{"compound": "beta-HfNBr", "method": "HSEsol", "calculated band gap [eV]": 2.8}
{"compound": "monoclinic Ca₃Y₄Te₅Br₈", "space_group": "C2/m, No. 12", "method": "HSE06", "calculated band gap [eV]": 1.6}
{"compound": "NaSrPtAs", "space_group": "Pnma", "method": "PBE", "calculated band gap [eV]": 0.0}
{"compound": "KClO4·H2O", "space_group": "P1", "method": "DD-RSH-CAM", "calculated band gap [eV]": 11.3}
{"compound": "trigonal Cs₂LaTe₂Cl", "space_group": "P-3m1, No. 164", "method": "r2SCAN+rVV10", "calculated band gap [eV]": 2.1}
{"compound": "HgCdSe2", "space_group": "P3221", "method": "HSE06", "calculated band gap [eV]": 1.5}
{"compound": "orthorhombic MnThSe₃", "space_group": "Cmcm, No. 63", "method": "r2SCAN+rVV10", "calculated band gap [eV]": 0.9}
{"compound": "SbPO2Cl6", "space_group": "C2/m", "method": "HSE06", "calculated band gap [eV]": 3.7}
{"compound": "orthorhombic BaLa₂S₆", "space_group": "Pmn2₁, No. 31", "method": "HSE06", "calculated band gap [eV]": 2.1}
{"compound": "cubic NaLiS", "space_group": "P2₁3, No. 198", "method": "r2SCANh", "calculated band gap [eV]": 4.0}
{"compound": "orthorhombic FeNbO₃", "space_group": "Pnma, No. 62", "method": "r2SCAN+U", "calculated band gap [eV]": 0.0}
{"compound": "orthorhombic ZrMnGe", "space_group": "Pnma, No. 62", "method": "r²SCAN", "calculated band gap [eV]": 0.0}
{"compound": "hexagonal Mo₂P₃", "space_group": "P6₃/mmc, No. 194", "method": "r²SCAN", "calculated band gap [eV]": 0.0}
{"compound": "RbLuO2", "space_group": "R-3m", "method": "an optimally tuned hybrid with spin-orbit coupling", "calculated band gap [eV]": 6.0}
{"compound": "orthorhombic W₂B", "space_group": "Pnma, No. 62", "method": "PBE", "calculated band gap [eV]": 0.0, "experiment": "W2B (I4/mcm): band gap = 0 eV (a metal, no gap)"}
{"compound": "Fe3NiSi4", "space_group": "R3", "method": "r²SCAN", "calculated band gap [eV]": 0.0}
{"compound": "monoclinic SrV₂O₆", "space_group": "C2/m, No. 12", "method": "r2SCAN+rVV10", "calculated band gap [eV]": 3.0}
{"compound": "Co3NbN4", "space_group": "P-43m", "method": "r²SCAN", "calculated band gap [eV]": 0.0}
{"compound": "triclinic TaTe₂Br₆", "space_group": "P-1, No. 2", "method": "r2SCAN+rVV10", "calculated band gap [eV]": 1.0}
{"compound": "monoclinic Na₄TlI₃Br₂", "space_group": "C2/m, No. 12", "method": "DD-r2SCANH with spin-orbit coupling", "calculated band gap [eV]": 4.2}
{"compound": "cubic BeAl₂O₄", "space_group": "Fd-3m, No. 227", "method": "PBE0", "calculated band gap [eV]": 9.4, "experiment": "BeAl2O4 (chrysoberyl, Pnma): band gap = 9.0 eV (single crystal)"}
{"compound": "CmTaO4", "space_group": "C2/c", "method": "r²SCAN", "calculated band gap [eV]": 3.9}
{"compound": "Sc2S3", "space_group": "Pnma", "method": "HSE06", "calculated band gap [eV]": 1.1, "experiment": "Sc2S3 (Fddd): band gap = 2.8 eV"}
{"compound": "hexagonal ScTiC₂", "space_group": "P6₃/mmc, No. 194", "method": "r²SCAN", "calculated band gap [eV]": 0.0}
{"compound": "cubic Ca₂Pb", "space_group": "Fm-3m, No. 225", "system": "start: r²SCAN", "method": "GW (G₀W₀@r2SCAN)", "calculated band gap [eV]": 1.3, "experiment": "Ca2Pb (PbCl2 type, Pnma): band gap = 0.46 eV"}
{"compound": "monoclinic BaBi₂O₄", "space_group": "C2/m, No. 12", "method": "r²SCAN", "calculated band gap [eV]": 2.5}
{"compound": "W6FeP2", "space_group": "P-4m2", "method": "r²SCAN", "calculated band gap [eV]": 0.0}
{"compound": "cubic RaNbO₃", "space_group": "Pm-3m, No. 221", "method": "r²SCAN", "calculated band gap [eV]": 0.0}
{"compound": "orthorhombic LiVO₃", "space_group": "Cmce, No. 64", "method": "HSE06", "calculated band gap [eV]": 4.6, "experiment": "LiVO3 (C2/c): band gap = 3.1 eV (powder, 295 K, diffuse reflectance)"}
{"compound": "rhombohedral Cs₂SnGeBr₆", "space_group": "R3m, No. 160", "method": "r2SCAN+rVV10", "calculated band gap [eV]": 0.8, "experiment": "Cs2SnGeBr6 (alloy, Pm-3m): band gap = 1.9 eV (diffuse reflectance)"}
{"compound": "monoclinic Ag₂CO₃", "space_group": "C2/m, No. 12", "method": "optB86b-vdW", "calculated band gap [eV]": 0.4, "experiment": "Ag2CO3 (monoclinic, P21/m): band gap = 2.5 eV"}
{"compound": "trigonal Co₂OF₃", "space_group": "P-3m1, No. 164", "method": "r2SCAN+rVV10", "calculated band gap [eV]": 0.1}